Simulation summary

Q: What does r²SCAN give for Zr2TaIr [P42/mmc, #131]?
A: The density is 12.36 g/cm³, the mean distance to the nearest neighbour is 2.701 Å, the lattice constant a is 5.319 Å, the lattice constant c is 5.279 Å and the mean distance from the Zr site to its 14 nearest neighbours is 3.085 Å.

Q: What does SG4 give for Sc2InAlN4 [P2/m, #10]?
A: The shear modulus (Hill average) is 131.0 GPa, the Young's modulus (Hill average) is 326.2 GPa, the Poisson's ratio (Hill average) is 0.245, the longitudinal speed of sound in a polycrystal is 8.395 km/s and the transverse speed of sound in a polycrystal is 4.879 km/s.

Task: estimate the PET-MAD-S 1.6 (machine-learned potential) result for GaAl2As2Sb [I-4m2, #119].
Answer: elastic constant C44 45.22 GPa, Poisson's ratio (Hill average) 0.260, Vickers hardness (empirical estimate) 5.269 GPa, longitudinal speed of sound in a polycrystal 4.960 km/s, transverse speed of sound in a polycrystal 2.824 km/s and elastic Debye temperature 319.6 K

Q: What does r2SCAN+D3(BJ) give for Sc5Nb2O12 [C2/m]?
A: The volume is 11.5 Å³/atom.

Q: What does HSE06 give for In4AlAs5 [R3m, #160]?
A: The energy of formation is -0.40 eV/atom.

Task: estimate the r2SCAN+D3(BJ) result for Hf2TiSe4S2 [C2/m, #12].
Answer: hole mass (harmonic mean over directions) 0.239 m_e and highest zone-centre vibration of the computed cell 322.6 cm⁻¹

Task: estimate the PET-OMAD-S (machine-learned potential) result for CaMg3AsSe2Cl [Immm, #71].
Answer: energy of formation -1.30 eV/atom

Q: What does r²SCAN give for CsRbHgTe [F-43m, #216]?
A: The onset of strong absorption (10 per μm) is 2.392 eV, the reflectance at 589 nm is 25.96 %, the refractive index at 589 nm is 3.078, the refractive index at 193 nm is 2.080 and the extinction coefficient at 193 nm is 1.354.

Task: estimate the PET-OMAD-S (machine-learned potential) result for TiMo3N4 [P-6m2] (remark: without LO-TO splitting).
Answer: top optical phonon 655 cm-1

Task: estimate the PBEsol result for L10 MnPd [P4/mmm, #123] (biaxially strained by +1% in the (001) plane).
Answer: volume 14.1 Å³/atom
When unstrained MnPd (P4/mmm) is measured, the volume is 14.84 Å³/atom (diffraction).

Task: estimate the PET-OMAD-S (machine-learned potential) result for TaTiRu6 [P4/mmm].
Answer: shear modulus (Hill average) 108.2 GPa, Young's modulus (Hill average) 286.3 GPa, elastic constant C11 365.9 GPa, elastic constant C12 219.8 GPa, elastic constant C13 221.5 GPa and elastic constant C33 358.1 GPa

Q: What does HSE06 give for Sn4GeSe6 [C2/m, #12]?
A: The density of states within about 0.4 eV of the Fermi level is 0.321 states/eV per atom and the energy of mixing from Sn5Se6 and Ge5Se6 in the C2/m structure is 3.318 meV/atom.

Q: What does r²SCAN give for Ag2CaSnS4 [I-42m, #121]?
A: The lowest optical phonon at the zone centre (negative if imaginary) is 33.60 cm⁻¹.

Task: estimate the LDA result for Sc2GeSe4 [C2/m] (remark: doubtful: the gap is so narrow that the bands may be inverted).
Answer: hole mass (harmonic mean over directions) 0.452 m_e

Task: estimate the PBEsol result for Zr3NiO [Cmcm, #63] (biaxially strained by +0.75% in the (010) plane) (remark: without LO-TO splitting).
Answer: top optical phonon 428 cm-1

Task: estimate the LDA result for MnNi2Zn4 [R-3m, #166].
Answer: net moment 0.51 μB/atom